First-principles data

* MgPd₉Sn₂ intermetallic in #123: r²SCAN absorption of a small sphere in water (400 to 700 nm) 14 μm²/μm³, absorption of a small sphere in water (700 to 1350 nm) 3.7 μm²/μm³
* Ba₂ZrSeS₃ in #71: HSE06 calculated least direct gap 1.37 eV, calculated band gap with spin-orbit coupling 1.24 eV
* C₁₃H₉ClOS in #4: r2SCAN+rVV10 shear modulus 4.9 GPa, Young's modulus 12.9 GPa, Poisson ratio 0.31, density 1.54 g/cm³, hydrostatic bulk modulus 11.3 GPa, universal anisotropy index 2.6
* Ca₂Pt₄GeAs₃ in #115: r²SCAN colour CIELAB (L*) 74, colour CIELAB (a*) 7, colour CIELAB (b*) 9, colour CIELAB (C*) 11
* Ti2Ru5SiB2 in P4/mbm: r²SCAN interband ε2 (3 eV) 26, interband ε2 (5 eV) 10
* NbFe₄In intermetallic in #216: r²SCAN site moments (Nb) -1.10 μB, site moments (Fe) 2.52 μB, site moments (In) -0.07 μB
* Ni4FeS4 in I-42m: r²SCAN width of hyperbolic range 0.00 eV, mean interband ε2 from 800 to 2500 nm 20
* C₁₉H₁₄IN in #2: r2SCAN+rVV10 electron mass (at 10° from c) 4.7 m_e, electron mass (at 18° from the normal to the ac plane) 15 m_e
* Y2Ni4RhSi3 in P-4m2: r²SCAN states at the Fermi level 0.76 per eV per atom
* thallium silver ruthenium chloride TlAg₂RuCl₆ in #148: HSE06 calculated band gap 1.82 eV
* lithium iron aluminum oxide Li₄Fe₃AlO₈ in #166: r2SCAN+U shifted to the HSE06 gap onset of direct absorption at 1 per μm 3.74 eV, calculated onset above band gap 0.80 eV, onset of direct absorption at 10 per μm 4.33 eV, direct absorption at 589 nm 0.00 per μm, efficiency of an ideal solar cell 0.5 μm thick by direct absorption 1.2 %
* La₄InSn₃ intermetallic in #25: r²SCAN plasma frequency 2.11 eV, rms Fermi velocity 2.96 ×10⁵ m/s, resistivity times mean free path 36.3 ×10⁻¹⁶ Ω m², lowest plasma frequency 0.98 eV, highest plasma frequency 3.22 eV, resistivity times mean free path along best axis 16.4 ×10⁻¹⁶ Ω m²
* K3Na2AuP2 in P63/mmc: r2SCAN+rVV10 shifted to the HSE06 gap calculated onset above band gap 0.44 eV, onset of direct absorption at 10 per μm 2.34 eV, direct absorption at 589 nm 4.6 per μm, efficiency of an ideal solar cell 0.5 μm thick by direct absorption 22.5 %
* vanadium platinum boride V₃PtB₄ in #47: r²SCAN elastic constant (C11) 473 GPa, elastic constant (C12) 174 GPa, elastic constant (C13) 203 GPa, elastic constant (C22) 384 GPa, elastic constant (C23) 209 GPa, elastic constant (C33) 447 GPa
* ordered W₀.₅Mo₀.₅Te₀.₅Se₁.₅ in #156: r2SCAN+rVV10 mean electron mass 0.78 m_e
* RaMn3(PO4)3 in Imma: r2SCAN+U mean Bader basin volume (Ra) 27.9 Å³, mean Bader basin volume (Mn) 9.5 Å³, mean Bader basin volume (P) 2.8 Å³, mean Bader basin volume (O) 15.0 Å³
* ordered Rb₀.₅Na₀.₅InBr₄ in #119: r2SCAN+rVV10 hole mass (in the ab plane) 9.0 m_e, hole mass (along c) 2.7 m_e
* sodium yttrium molybdenum oxide Na₅YMo₄O₁₆ in #88: r²SCAN field gradient Vzz (Y) -2.01 ×10²¹ V/m², field gradient's asymmetry (Y) 0.00, field gradient Vzz (Mo) -6.98 ×10²¹ V/m², field gradient's asymmetry (Mo) 0.16, quadrupole coupling size (Mo) 3.72 MHz, highest NQR line (Mo) 1.11 MHz
* rubidium lanthanum protactinium selenide Rb₂La₂PaSe₆ in #12: HSE06 calculated band gap 2.20 eV
* cubic CsSnCl₃: r2SCAN+rVV10 volume 33.6 Å³/atom; vs measured: volume = 33.35 Å³/atom (diffraction)
* potassium lithium tin telluride K₂Li₂SnTe₄ in #42: r2SCAN+rVV10 mean Bader charge (K) 0.80 e, mean Bader charge (Li) 0.87 e, mean Bader charge (Sn) 0.79 e, mean Bader charge (Te) -1.03 e
* cesium sodium neptunium chloride CsNaNpCl₆ in #163: r2SCAN+rVV10 electron density of states mass 22 m_e, effective density of conduction states at 300 K 2.6e+21 per cm³, distance to the next conduction band of its spin 0.00 eV, distance to the conduction bottom of the other spin 0.47 eV, hole density of states mass 26 m_e, effective density of valence states at 300 K 3.2e+21 per cm³
* La2CoRuSi2 in P-4m2: r²SCAN unscreened plasma energy of free electrons 2.48 eV, least unscreened plasma energy over polarisations 2.42 eV, lowest plasmon 14.71 eV, sunlight absorbed by an opaque piece 49 %, daylight through a 10 nm film 26 %, width of hyperbolic range 0.00 eV
* tarbuttite (Zn₂(PO₄)(OH)): GW (G₀W₀@r2SCAN) calculated band gap 6.53 eV